Simulation summary

At the PBE+D3(BJ) level, BiI3 (P-3) shows a lattice constant a of 7.509 Å, a lattice constant c of 22.24 Å, a density of 5.410 g/cm³, a mean distance to the nearest neighbour of 3.089 Å, a shortest distance from Bi to its first shell of neighbours of 3.088 Å and a longest distance from Bi to its first shell of neighbours of 3.101 Å. As measured, it has a = 7.498, c = 20.676 Å (diffraction). As measured, BiI3 (R-3) has a density of 5.778 g/cm³ (293 K).

According to SevenNet-0 (machine-learned potential), TaSbO$_{5}$ (Pm) (-1.6% (100) biaxial strain) (remark: doubtful) has an energy relative to the unstrained cell of 6.300 meV/atom and a mean in-plane stress, positive in tension of -4.031 GPa.